First-principles data

ordered In$_{0.5}$Al$_{0.5}$N (space group P3m1), +0.5% uniaxial strain parallel to [0001] by GGA-PBEsol => volume per atom 12.9 Å³/atom
Ba2O6RuSn (space group P4/mmm, #123) by r²SCAN (remark: doubtful) => net spin moment 0.20 μB per atom
Cs$_2$Li$_4$BrCl$_5$ (space group I$\bar{4}$2m) by PET-OMAD-S (machine-learned potential) => ΔE$_f$ -1.86 eV/atom
InGaZnO4 (space group R3m), +0.75% uniaxial strain along [1-100] by HSE => calculated energy gap 2.98 eV [expt.: unstrained InGaZnO4 (R-3m): band gap 3.27 eV (powder, optical gap)]
Mg3Zn3S2Te3Se (space group Cm), +2% uniaxial strain along [010] by r²SCAN => lattice constant a 18.01 Å, unit-cell edge length b 4.292 Å, unit-cell parameter c 8.491 Å, ρ 4.139 g/cm^3, avg. NN distance r$_{NN}$ 2.503 Å, shortest bond length from Mg to its first coordination sphere 2.500 Å
Cs$_8$AsPI$_2$ (space group C2/m) by mBEEF (remark: doubtful: the gap is so narrow that the bands may be inverted) => directional harmonic mean hole mass ⟨1/m$_h$*⟩⁻¹ 2.432 m₀
ordered Mg$_{0.8}$Cd$_{0.2}$Te (space group R3m) by TM => average electron effective mass 0.17 m₀
Zn$_8$S$_3$SeTe$_4$ (space group P3m1) by EV93 => calculated direct band gap 0.888 eV
Ag$_2$ZnSiS$_2$Se$_2$ (space group Fmm2) by r²SCAN => ΔE$_f$ -0.51 eV/atom
GeTiO$_4$ (space group Cmmm) by r²SCAN => volume per atom 9.9 Å³/atom
MnZn3O4 (space group P-43m) by HSE => volume per atom 12.3 Å³/atom
Cr$_6$PdPtN$_2$ (space group Fm$\bar{3}$m), applied [001]–[110] shear of +2.25% by HSE => calculated energy gap 0.00 eV
InGa3Al2N6 (space group P-4m2) by r²SCAN (remark: without LO-TO splitting) => highest-frequency Γ mode without LO–TO splitting 792 1/cm
Nb$_3$Sc$_2$Zn (space group P4/mmm) by r²SCAN => DOS near E$_F$ (about ±0.2 eV) 0.958 states/eV per atom
Ta$_2$CuAl$_3$ (space group R$\bar{3}$m) by mBEEF => volume per atom 14.6 Å³/atom
Cs$_2$GeCl$_5$Br (space group I4mm), +1.6% uniaxial strain parallel to [110] by GGA-PBEsol => lowest zone-center optical phonon frequency (negative if imaginary) 43.22 1/cm